Simulation summary

When a S_Br center (site 1 of 2) in Ru2Cl3Br3 in Amm2 (16.7% S-doped) is calculated with rVV10 (remark: doubtful: the average over energy may be far from the value at the Fermi level itself, and can even change the other way), the average DOS within approximately ±0.4 eV of the Fermi level is 0.662 states/eV per atom. When YSc2N3(110) in I4/mmm (4.6 Å thick film) is calculated with DFT-PBE, the ionization potential is 2.88 eV. We ran DFT (r2SCAN) on Ru substituting for Co in RhCo in P-6m2 (1 in 18) (remark: doubtful: it includes the strain energy of another functional's geometry) and found that its substitutional energy is 0.50 eV. We ran DFT (r2SCAN) on MgSnSb2 in R3m and found that its average DOS within approximately ±0.4 eV of the Fermi level is 0.158 states/eV per atom. When a N_C center (next to 2 C and 2 Si) in silicon carbide in Cm (1 of 15 replaced) is calculated with DFT (LDA), the average DOS within approximately ±0.4 eV of the Fermi level is 0.145 states/eV per atom. We ran DFT (r2SCAN) on the (010) surface of CoNiSi2 in Pmn21 (5.2 Å film) (remark: doubtful: it includes the strain energy of another functional's geometry) and found that its specific surface energy is 2.76 J/m2. When the (110) surface of MnZn in Pm-3m (4.2 Å film) is calculated with DFT-PBE (remark: not the ground state), the electron work function is 4.45 eV. When Ta6Mo(001) in C2/m (7.2 Å thick film) is calculated with RPBE (remark: doubtful: it includes the strain energy of another functional's geometry), the specific surface energy is 2.79 J/m2. We ran r2SCAN+D3(BJ) on ScGa3C3 in P-6m2 and found that its average DOS within approximately ±0.2 eV of the Fermi level is 0.544 states/eV per atom. We ran PBE+D3 on BiSbSeTe2 in R3m (remark: doubtful: the gap is so narrow that the bands may be crossed or inverted) and found that its theoretical electronic band gap is 0.12 eV. We ran DFT-PBE on NiAg2Cu2Al5 in Cm (remark: doubtful: it includes the strain energy of another functional's geometry) and found that its E_form is -0.18 eV per atom. When Na2IrO3 in C2/m is calculated with DFT-PBE, the average DOS within approximately ±0.4 eV of the Fermi level is 0.471 states/eV per atom, the spin polarisation of the electronic states near the Fermi level is -42.52 % and the maximum atom-resolved spin moment is 0.608 μ_B. When it is measured, the ordered moment is 0.22 μB (single crystal, for Ir, single-crystal neutron diffraction). We ran DFT (r2SCAN) on GaAl2P2As in Imm2 and found that its hole effective mass mh* harmonically averaged over directions is 0.297 m0. We ran DFT-PBE on Nb6AlSb in Pm-3 and found that its length of lattice vector a is 5.252 Å. When FeB-type hafnium monosilicide(010) (7.5 Å thick film) is calculated with DFT-PBEsol, the electron work function is 3.67 eV. When a (100) film of TaW (≈11 Å thick, Ta → Ti substitution at the outermost Ta sites) is calculated with DFT-PBE, the average DOS within approximately ±0.2 eV of the Fermi level is 1.073 states/eV per atom.